First-principles data

When rock-salt ScSb (Fm-3m) is calculated with PBE, the density of states within about 0.2 eV of the Fermi level is 0.182 states/eV per atom and the mean Fermi velocity is 6.493 10⁵ m/s. When CoPdGe₂Si₂ (No. 166) is calculated with SevenNet-l3i5 (machine-learned potential), the volume is 15.4 Å³ per atom. We ran LDA on CuAu-ordered Ga₀.₅Al₀.₅N (+1.5% uniaxial strain along [001]) and found that its energy relative to the unstrained cell is 1.268 meV/atom. When RhCo3Pt (R3m) (+0.8% biaxial strain in the (0001) plane) is calculated with LDA, the net moment is 1.10 μB per atom. We ran Stillinger-Weber (force field) on ordered Cd₀.₅Hg₀.₅Se (No. 156) (-1.5% uniaxial strain along [1-100]) and found that its volume is 27.7 Å³ per atom. When TiGeO4 (P21/c) (-4.5% uniaxial strain along [100]) is calculated with PBEsol, the energy relative to the unstrained cell is 15.01 meV/atom and the uniaxial stress, positive in tension is -10.37 GPa. When sylvite (KCl) is calculated with PBE, the Poisson's ratio (Hill average) is 0.262, the longitudinal speed of sound in a polycrystal is 3.873 km/s, the transverse speed of sound in a polycrystal is 2.201 km/s and the elastic Debye temperature is 228.3 K. As measured, it has a Poisson's ratio of 0.279 (295 K, Voigt-Reuss-Hill average of measured elastic constants), a longitudinal speed of sound of 3.88 km/s (sylvite, isotropic polycrystal average), a transverse speed of sound of 2.183 km/s (rock salt, single crystal, 297 K, Hill average of single-crystal elastic constants, resonance) and a Debye temperature of 230 K (sylvite). When MoTiCN (Pm) is calculated with PBEsol, the energy of formation is -0.89 eV per atom.